Computed values

As measured, SrNb2O6 (P21/c) has a band gap of 4.18 eV (powder, UV-vis diffuse reflectance absorption edge).
Q: What does HSE give for SrNb<sub>2</sub>O<sub>6</sub> (strontium metaniobate) in P-31m?
A: The calculated band gap is 5.29 eV.

Task: estimate the r²SCAN result for Al<sub>6</sub>Am<sub>4</sub>PoO<sub>12</sub> in I-43m.
Answer: calculated band gap 0.00 eV

Q: What does HSE give for Ba<sub>3</sub>MnGe<sub>2</sub>O<sub>8</sub> in P-3m1?
A: The calculated band gap is 4.44 eV.

When CuC4NH3I (P-1) is measured, the optical gap is 2.28 eV (powder, diffuse reflectance).
Q: What does HSE give for CuC<sub>4</sub>NH<sub>3</sub>I in P-1?
A: The calculated band gap is 1.89 eV.

Task: estimate the HSE result for RbPdAsS<sub>4</sub> in I4/mcm.
Answer: calculated band gap 2.62 eV

Task: estimate the r²SCAN result for ScCo<sub>4</sub>Sn<sub>6</sub> in I-42m.
Answer: calculated band gap 0.00 eV

Task: estimate the HSE result for TlAg2NiF8 in P2/m.
Answer: calculated band gap 0.51 eV

Task: estimate the HSE result for CsLiFe<sub>2</sub>Cl<sub>6</sub> in P1.
Answer: calculated band gap 3.71 eV

Q: What does HSE give for Sr6S5 in C2/m?
A: The calculated band gap is 0.71 eV.

Q: What does r²SCAN give for Mo<sub>2</sub>CoB<sub>2</sub> in Immm?
A: The calculated band gap is 0.00 eV.

Q: What does HSE give for dittmarite-type KMnPO<sub>4</sub>·H<sub>2</sub>O?
A: The calculated band gap is 5.10 eV.

Task: estimate the r²SCAN+U result for TlBiMn2O6 in R3.
Answer: calculated band gap 0.23 eV

Q: What does HSE give for C<sub>18</sub>H<sub>8</sub>N<sub>5</sub>S<sub>2</sub> in P2<sub>1</sub>/m?
A: The calculated band gap is 0.00 eV.

Q: What does GW (G0W0 from r²SCAN) give for BeGeP<sub>2</sub> in I-42d?
A: The calculated band gap is 1.81 eV.

Q: What does HSE give for Na<sub>2</sub>Li<sub>3</sub>CoO<sub>4</sub> in Pnnm?
A: The calculated band gap is 3.30 eV.

Task: estimate the HSE result for Na3La2UTe6 in C2/m, No. 12.
Answer: calculated band gap 1.35 eV

Q: What does HSE give for Tl<sub>3</sub>BiSc<sub>2</sub>Se<sub>6</sub> in C2/m?
A: The calculated band gap is 0.84 eV.

Task: estimate the r²SCAN+rVV10 result for ScI<sub>2</sub>Br in Immm.
Answer: calculated band gap 1.86 eV

Q: What does r²SCAN give for Ti<sub>6</sub>FeIr in I4/mmm?
A: The calculated band gap is 0.00 eV.

Task: estimate the HSE result for BaAu<sub>2</sub>Ge in I-4m2.
Answer: calculated band gap 0.00 eV

Task: estimate the r²SCAN result for Hf<sub>4</sub>AuSb in C2/m.
Answer: calculated band gap 0.00 eV

Task: estimate the r²SCAN result for Pd<sub>6</sub>In<sub>5</sub>Ga in Cmmm.
Answer: calculated band gap 0.00 eV

Task: estimate the r²SCAN result for MgPd<sub>2</sub>Sb<sub>2</sub> in Pmmn.
Answer: calculated band gap 0.00 eV

Q: What does r²SCAN give for MgMn2Au8 in C2/m?
A: The calculated band gap is 0.00 eV.

Q: What does r²SCAN give for Ti<sub>6</sub>In<sub>2</sub>H in Fm-3m?
A: The calculated band gap is 0.00 eV.

Q: What does r²SCAN give for La<sub>2</sub>Pd<sub>2</sub>Zn<sub>15</sub> in R-3m?
A: The calculated band gap is 0.00 eV.

Q: What does HSE give for GeSi<sub>15</sub> in P1?
A: The calculated band gap is 1.12 eV.

Q: What does HSE give for CaReO<sub>3</sub> in Imm2?
A: The calculated band gap is 2.32 eV.

Q: What does r²SCAN+rVV10 give for Tl<sub>3</sub>PbIn<sub>3</sub>Br<sub>8</sub> in R-3m?
A: The calculated band gap is 1.79 eV.

Q: What does HSE give for Pb<sub>5</sub>(PO<sub>4</sub>)<sub>3</sub>Cl (lead chloride phosphate) in P6<sub>3</sub>/m?
A: The calculated band gap is 4.58 eV.

Task: estimate the HSE result for C20H20Br4I2N4 in P-1.
Answer: calculated band gap 3.15 eV

Q: What does HSE give for Cu<sub>2</sub>Cr<sub>3</sub>TiS<sub>8</sub> in R-3m?
A: The calculated band gap is 0.00 eV.